Computed values

crystal; space group; case; observed; functional; remark; result
ordered Ge0.75Si0.25; Cm; Bi on the Ge site (site 9 of 9), 1 in 27; -; GFN1-xTB (tight binding); -; theoretical gap between filled and empty levels 0.000 eV
zinc-blende ZnS; F-43m; (110) surface, 5.8 Å film; electron affinity = 3.8 eV ((110) face, photoemission ionisation energy minus band gap); LDA; -; electron affinity 4.0 eV
ordered W0.8Mo0.2N; P-6m2; neutral N vacancy (site 3 of 3), 40-atom cell, from the pure elements; -; PBEsol; -; formation energy 0.4 eV
Ni2PClBr2; Pmm2; sheet, 2 layers; -; PBE+D3(BJ); doubtful; cleavage energy 0.3 J/m2
AuAlGa; F-43m; (110) surface, 6.4 Å film; -; PBEsol; -; density of states within about 0.2 eV of the Fermi level 0.382 states/eV per atom
CrN2Ti; P4/mmm; neutral Cr vacancy, 32-atom cell, from the pure elements; -; PBE; -; formation energy 0.6 eV
GaN3Sc2; Immm; -; -; SevenNet-0+D3(BJ) (machine-learned potential); -; formation energy -1.5 eV/atom
BiPtSb; R3; Pb on the Sb site (site 2 of 2), 1 in 8; -; TPSS; doubtful: it includes the strain energy of another functional's geometry; substitution energy 0.7 eV
Ga5AlPAs5; P3m1; Te substituting for As (site 4 of 5), 20% Te; -; WC; doubtful; "net spin moment of the cell 0.001 μB; largest spin moment on one atom 0.000 μB"
(100) CrGeTe2 surface; Pnnm; 10.2 Å film; -; PET-OMat-S (machine-learned potential); -; surface energy 0.2 J/m2
Li3Bi (trilithium bismuthide); P63/mmc; (0001) slab, 12.7 Å film; -; PBEsol; -; "mean distance to the nearest neighbour 2.726 Å; distance between the film's outermost nuclei 10.92 Å; shortest distance between two atoms 2.641 Å"
S8TaW3; Pmm2; neutral W vacancy (site 2 of 3), 24-atom cell, from the pure elements; -; PET-MAD-S 1.6 (machine-learned potential); doubtful: it includes the strain energy of another functional's geometry; formation energy 5.6 eV
Al2GaIn2P5; R3m; -; -; PET-MAD-S 1.6 (machine-learned potential); -; formation energy -0.5 eV/atom
LaYO3 (lanthanum yttriate); P3m1; (11-20) slab, 9.5 Å film; -; HSE06@PBE; -; electron affinity 1.1 eV
Ga2InMn9; P-62m; -; -; r2SCAN; doubtful: it includes the strain energy of another functional's geometry; energy of mixing from Mn3Ga and Mn3In in the P-6m2 structure 186.9 meV/atom
ZnP2 (zinc diphosphide); -; (001) film, about 14 Å thick, with Sb for the outermost P; -; PBE0@PBE; -; electron affinity 2.6 eV
Pb3S2Se; P-3m1; neutral Se vacancy, 24-atom cell, from the pure elements; -; PBE; -; formation energy 2.2 eV
TiNbO4; Cmmm; -; -; PBE; doubtful: it includes the strain energy of another functional's geometry; formation energy -2.7 eV/atom
LaAl2Pb2; P-3m1; neutral Al vacancy, 30-atom cell; -; PBE; -; "mean outward shift of the defect site's first shell of neighbours -0.015 Å; largest shift of a host atom 0.418 Å"
(010) ordered ZnS0.5Se0.5 surface; Cm; 3.9 Å film; -; PBE0@PBE; -; ionization potential 7.3 eV
C15 HfV2; Fd-3m; Ta on the Hf site, 1 in 8; -; PBEsol; -; density of states within about 0.4 eV of the Fermi level 1.860 states/eV per atom
C3Ti4; R-3m; N on the C site (6-fold site), 1 in 12; -; PBE; -; "lattice constant a 3.536 Å; lattice constant c 24.50 Å; mean distance from the doped site to its 6 nearest neighbours 2.203 Å; change in volume per atom -0.591 %"
SnSi4C5; P3m1; -; -; PBEsol; -; "lattice constant a 3.175 Å; lattice constant c 13.07 Å"
(110) AlCu2Ni surface; F-43m; 10.1 Å film; -; PBE; -; density of states within about 0.2 eV of the Fermi level 0.470 states/eV per atom